NiCl3 in P312; HSE06; largest magnitude of the magnetisation integrated over one Ni-centred atomic sphere: 1.67 μ_B
(NH4)3Fe(PO3F)2F2 in P21/m; HSE06; largest magnitude of the magnetisation integrated over one Fe-centred atomic sphere: 4.07 μ_B; largest magnitude of the magnetisation integrated over one F-centred atomic sphere: 0.13 μ_B
Pb2MgReO6 in Fm-3m; HSE06; largest magnitude of the magnetisation integrated over one Re-centred atomic sphere: 0.50 μ_B
CuNiF5 in P-1; HSE06; largest magnitude of the magnetisation integrated over one Ni-centred atomic sphere: 1.69 μ_B
C12H14MnN4O14 in P-1; HSE06; largest magnitude of the magnetisation integrated over one Mn-centred atomic sphere: 4.18 μ_B
MnTi2NbO8 in Cmmm; HSE06; largest magnitude of the magnetisation integrated over one Mn-centred atomic sphere: 3.36 μ_B
CsNa2Fe3(P2O7)2Cl in C2/c; HSE06; largest magnitude of the magnetisation integrated over one Fe-centred atomic sphere: 3.46 μ_B
CuMg3O4 in Cmmm; HSE06; largest magnitude of the magnetisation integrated over one Cu-centred atomic sphere: 0.76 μ_B
RbSeF6 in R-3m; HSE06; largest magnitude of the magnetisation integrated over one Se-centred atomic sphere: 0.16 μ_B; largest magnitude of the magnetisation integrated over one F-centred atomic sphere: 0.13 μ_B
SrIn2UBr8 in P-1; HSE06; largest magnitude of the magnetisation integrated over one U-centred atomic sphere: 1.94 μ_B
Li3Sc3RhO8 in R-3m; HSE06; largest magnitude of the magnetisation integrated over one Rh-centred atomic sphere: 0.62 μ_B
CsUMoO6 in Imma; HSE06; largest magnitude of the magnetisation integrated over one Mo-centred atomic sphere: 0.49 μ_B; largest magnitude of the magnetisation integrated over one U-centred atomic sphere: 0.12 μ_B
LiCaVF6 in P312; HSE06; largest magnitude of the magnetisation integrated over one V-centred atomic sphere: 1.55 μ_B
Na3Cr3VO8 in C2; HSE06; largest magnitude of the magnetisation integrated over one Cr-centred atomic sphere: 2.47 μ_B; largest magnitude of the magnetisation integrated over one V-centred atomic sphere: 0.79 μ_B
Li2Mn3I8 in R-3m; HSE06; largest magnitude of the magnetisation integrated over one Mn-centred atomic sphere: 4.63 μ_B
CaMnO3 in Imma; HSE06; largest magnitude of the magnetisation integrated over one Mn-centred atomic sphere: 2.55 μ_B [experimental value: CaMnO3 (Pnma): ordered moment 2.6 μB (for Mn)]
Ac3Ni2MnO9 in P-3m1; HSE06; largest magnitude of the magnetisation integrated over one Mn-centred atomic sphere: 2.80 μ_B; largest magnitude of the magnetisation integrated over one Ni-centred atomic sphere: 1.46 μ_B
Mg2CoO4 in Fd-3m; HSE06; largest magnitude of the magnetisation integrated over one Co-centred atomic sphere: 3.16 μ_B; largest magnitude of the magnetisation integrated over one O-centred atomic sphere: 0.33 μ_B
Fe2HBr6 in P-1; HSE06; largest magnitude of the magnetisation integrated over one Fe-centred atomic sphere: 3.87 μ_B; largest magnitude of the magnetisation integrated over one Br-centred atomic sphere: 0.20 μ_B
RbBaMoF6 in P-31c; HSE06; largest magnitude of the magnetisation integrated over one Mo-centred atomic sphere: 1.75 μ_B
Cr(BF4)F in C2/c; HSE06; largest magnitude of the magnetisation integrated over one Cr-centred atomic sphere: 3.11 μ_B
Cs2Ce3S6 in C2/m; HSE06; largest magnitude of the magnetisation integrated over one Ce-centred atomic sphere: 0.98 μ_B
Rb2CuF6 in I4/mmm; HSE06; largest magnitude of the magnetisation integrated over one Cu-centred atomic sphere: 0.52 μ_B; largest magnitude of the magnetisation integrated over one F-centred atomic sphere: 0.14 μ_B
SrNi2(PO4)2 in R-3; HSE06; largest magnitude of the magnetisation integrated over one Ni-centred atomic sphere: 1.73 μ_B